Computed values

When Ba2TiSnO6 (P4/mmm) is calculated with PET-OMat-S (machine-learned potential), the volume per atom is 13.9 Å³/atom.
When LaNaO$_{6}$Zr$_{2}$ (I$\bar{4}$2m, tetragonal) is calculated with PBE, the volume per atom is 13.7 Å³/atom.
We ran r²SCAN+D3(BJ) on Mg2SbS2 (P63/mmc) and found that its volume per atom is 23.9 Å³/atom.
We ran PET-OMat-S (machine-learned potential) on Co$_{3}$GePtSi$_{3}$ (R3, rhombohedral) and found that its volume per atom is 12.2 Å³/atom.
We ran PBE on Ge$_{4}$Ni$_{3}$Pt (Pm, monoclinic) ((001)-plane biaxial strain: +3%) and found that its volume per atom is 14.9 Å³/atom.
When SSiZr (P4/nmm, tetragonal) ((001)-plane biaxial strain: -1%) is calculated with MACE-MPA-0 (machine-learned potential), the volume per atom is 16.6 Å³/atom. Experiment gives unstrained SSiZr (P4/nmm) a volume of 16.95 Å³/atom (diffraction).
We ran r2SCAN on ReO3-type O$_{3}$W (uniaxial strain ε = -2% along [110]) and found that its volume per atom is 13.7 Å³/atom. As measured, unstrained O3W (P21/c) has a volume of 13.22 Å³/atom (diffraction).
When Si$_{4}$TaZr (F222, orthorhombic) is calculated with PET-OMat-S (machine-learned potential), the volume per atom is 15.6 Å³/atom.
When Al$_{3}$RuTa$_{4}$ (Im$\bar{3}$m, cubic) is calculated with optB86b-vdW, the volume per atom is 16.3 Å³/atom.
We ran GFN1-xTB (tight binding) on AsGa$_{3}$In$_{2}$N$_{4}$ (P1, triclinic) (uniaxial strain ε = +1.6% along [001]) and found that its volume per atom is 16.0 Å³/atom.
When ordered Mg$_{0.5}$Zn$_{0.5}$O (Pmn2$_{1}$, orthorhombic) is calculated with PBEsol, the volume per atom is 11.9 Å³/atom.
When GeMoSi$_{3}$Ti (C2, monoclinic) ((001)-plane biaxial strain: -1.5%) is calculated with PBEsol, the volume per atom is 13.6 Å³/atom.
We ran MACE-MPA-0 (machine-learned potential) on NiSi$_{2}$ (Fm$\bar{3}$m, cubic) ((110)-plane biaxial strain: +3%) and found that its volume per atom is 13.8 Å³/atom. As measured, unstrained NiSi2 (Fm-3m) has a volume of 13.17 Å³/atom (diffraction).
When FeNiPt (P3m1, trigonal) ((11$\bar{2}$0)-plane biaxial strain: -0.8%) is calculated with EAM (force field), the volume per atom is 12.0 Å³/atom.
When MoSe$_{7}$TeW$_{3}$ (Cm, monoclinic) is calculated with rVV10, the volume per atom is 22.1 Å³/atom.
We ran PBEsol on CrN$_{2}$Ti (P4/mmm, tetragonal) and found that its volume per atom is 8.9 Å³/atom.
We ran PBEsol on Ge$_{2}$PbSi (P$\bar{4}$m2, tetragonal) and found that its volume per atom is 25.8 Å³/atom.
When ordered PbTe$_{0.5}$S$_{0.5}$ (P4/mmm, tetragonal) is calculated with PET-OMat-S (machine-learned potential), the volume per atom is 31.5 Å³/atom.
We ran PBEsol on F$_{3}$N$_{3}$Sc$_{4}$ (C2, monoclinic) (uniaxial strain ε = -2% along [100]) and found that its volume per atom is 12.6 Å³/atom.
When alpha-PbO2-type GeO2 (Pbcn) is calculated with vdW-DF, the volume per atom is 10.0 Å³/atom. As measured, GeO2 (P42/mnm) has a volume of 9.26 Å³/atom (diffraction).
We ran PBEsol on HfTiN2 (P-6m2) (-2% biaxial strain in the (10-10) plane) and found that its volume per atom is 10.3 Å³/atom.
We ran MACE-MPA-0 (machine-learned potential) on MoO$_{5}$V (I4mm, tetragonal) and found that its volume per atom is 17.3 Å³/atom. As measured, MoO5V (P4/n) has a volume of 13.30 Å³/atom (diffraction).
We ran PET-MAD-S 1.6 (machine-learned potential) on CdCuGaO$_{3}$ (P3m1, trigonal) (external pressure of 12 GPa) and found that its volume per atom is 10.3 Å³/atom.
We ran vdW-DF-cx on Sc2AlBi3 (P-6m2, No. 187) and found that its volume per atom is 27.2 Å³/atom.
We ran PBE on FeSi-type RuSi ((001)-plane biaxial strain: -1.5%) and found that its volume per atom is 13.1 Å³/atom.
We ran PBE on LiNa$_{2}$S$_{6}$Sc$_{3}$ (P2/m, monoclinic) (external pressure of 20 GPa) and found that its volume per atom is 15.4 Å³/atom.
When MoN$_{5}$Ti$_{4}$ (R$\bar{3}$m, rhombohedral) (uniaxial strain ε = +3% along [0001]) is calculated with GFN1-xTB (tight binding), the volume per atom is 9.7 Å³/atom.
When ordered CaGa$_{0.5}$In$_{0.5}$ (Amm2, orthorhombic) is calculated with PBEsol, the volume per atom is 26.8 Å³/atom.
We ran r2SCAN on ordered Sn$_{0.125}$Si$_{0.875}$C (P3m1, trigonal) ((0001)-plane biaxial strain: -0.8%) and found that its volume per atom is 10.8 Å³/atom.
We ran PET-OMAD-S+D3(BJ) (machine-learned potential) on Na2TeCl3Br3 (R3m) and found that its volume per atom is 28.8 Å³/atom.
When LiCH3O3 (Pna21) (-1.5% biaxial strain in the (001) plane) is calculated with PBE+D3(BJ), the volume per atom is 9.4 Å³/atom.
We ran rev-vdW-DF2 on C$_{3}$GeSi$_{2}$ (P3m1, trigonal) and found that its volume per atom is 11.7 Å³/atom.